Calculations on COS [R3m] with r2SCAN+rVV10 (remark: without LO-TO splitting) yield an ω_max(Γ) of 2046 1/cm. Measurements on COS (R3m) find a highest zone-centre phonon of 2004 cm⁻¹ (film, 65 K, infrared transmission at normal incidence).

With r2SCAN meta-GGA, we obtain for C3GdNa3O9 [Ama2, orthorhombic] (remark: without LO-TO splitting) an ω_max(Γ) of 1579 1/cm.

Calculations on BaO6PdSe2 [C2/c, monoclinic] with r2SCAN meta-GGA (remark: without LO-TO splitting) yield an ω_max(Γ) of 843 1/cm.

Calculations on HgC4N2H4Br2 [C2/m, monoclinic] with r2SCAN+rVV10 (remark: without LO-TO splitting) yield an ω_max(Γ) of 3180 1/cm.

Calculations on strontium ruthenium iridium oxide (Sr2RuIrO6) [R-3, rhombohedral] with PBEsol+U (remark: without LO-TO splitting) yield an ω_max(Γ) of 662 1/cm.

Calculations on NiO6SrTe [P312, trigonal] with r2SCAN+U (remark: without LO-TO splitting) yield an ω_max(Γ) of 704 1/cm.

Calculations on strontium calcium phosphide (Sr2Ca3P4) [P21/c, monoclinic] with r2SCAN meta-GGA (remark: without LO-TO splitting) yield an ω_max(Γ) of 384 1/cm.

With r2SCAN meta-GGA, we obtain for BiTeO4 [Cc] (remark: without LO-TO splitting) an ω_max(Γ) of 743 1/cm.